First-principles data

chalcopyrite ZnSiP₂ (I4̄2d), temperature: 300 by self-consistent phonons (a learned potential corrected by r2SCAN, on DFT's structure as the potential relaxed it when warm) => static ω_min in the supercell (SCPH, r2SCAN-corrected ML potential, T = 300 K) 66 cm^-1, lowest static phonon frequency among unit-cell-doubling modes at 300 K from SCPH using an r²SCAN-corrected interatomic potential 87 cm^-1, static frequency of the lowest Γ-point optical phonon at 300 K from SCPH with an r2SCAN-corrected potential 107 cm^-1, SCPH static frequency of the lowest Γ-point optical mode (if polar) at 300 K with an r2SCAN-corrected MLIP 107 cm^-1, degree of anharmonicity at 300 K (SCPH, machine-learned potential corrected to r2SCAN) 0.18, equilibrium volume at 300 K (SCPH, r2SCAN-corrected MLIP) 19.05 A^3/atom
B1 AgBr, temperature: 300 by self-consistent phonons (a learned potential corrected by r2SCAN+rVV10, on DFT's structure as the potential relaxed it when warm) => static ω_min in the supercell (SCPH, r2SCAN-corrected ML potential, T = 300 K) 17 cm^-1, lowest static phonon frequency among unit-cell-doubling modes at 300 K from SCPH using an r²SCAN-corrected interatomic potential 26 cm^-1, static frequency of the lowest Γ-point optical phonon at 300 K from SCPH with an r2SCAN-corrected potential 80 cm^-1, SCPH static frequency of the lowest Γ-point optical mode (if polar) at 300 K with an r2SCAN-corrected MLIP 80 cm^-1, anharmonicity measure σ^A at 300 K (SCPH, structure relaxed with an r2SCAN+rVV10-corrected MLIP) 0.46, vibrational free energy F_vib at T = 300 K (SCPH, r²SCAN-corrected ML potential) -81.5 meV atom⁻¹
LiSiBO₄ (I4̄), temperature: 300 by self-consistent phonons (a learned potential corrected by r2SCAN, on DFT's structure as the potential relaxed it when warm) => static ω_min in the supercell (SCPH, r2SCAN-corrected ML potential, T = 300 K) 104 cm^-1, lowest static phonon frequency among unit-cell-doubling modes at 300 K from SCPH using an r²SCAN-corrected interatomic potential 104 cm^-1, static frequency of the lowest Γ-point optical phonon at 300 K from SCPH with an r2SCAN-corrected potential 259 cm^-1, SCPH static frequency of the lowest Γ-point optical mode (if polar) at 300 K with an r2SCAN-corrected MLIP 259 cm^-1, degree of anharmonicity at 300 K (SCPH, machine-learned potential corrected to r2SCAN) 0.20, equilibrium volume at 300 K (SCPH, r2SCAN-corrected MLIP) 9.56 A^3/atom [measured: volume = 9.29 Å³/atom (diffraction)]
sodium thorium titanium oxide (Na₂ThTi₃O₉) (P3̄c1), temperature: 300 by self-consistent phonons (a learned potential corrected by r2SCAN, on DFT's structure as the potential relaxed it when warm) => static ω_min in the supercell (SCPH, r2SCAN-corrected ML potential, T = 300 K) 45 cm^-1, lowest static phonon frequency among unit-cell-doubling modes at 300 K from SCPH using an r²SCAN-corrected interatomic potential 45 cm^-1, static frequency of the lowest Γ-point optical phonon at 300 K from SCPH with an r2SCAN-corrected potential 67 cm^-1, anharmonicity score σ^A with quantum zero-point fluctuations at 300 K from SCPH using an r2SCAN-corrected machine-learned potential 0.28, equilibrium volume at 300 K (SCPH, r2SCAN-corrected MLIP) 11.43 A^3/atom, vibrational free energy F_vib at T = 300 K (SCPH, r²SCAN-corrected ML potential) 32.5 meV atom⁻¹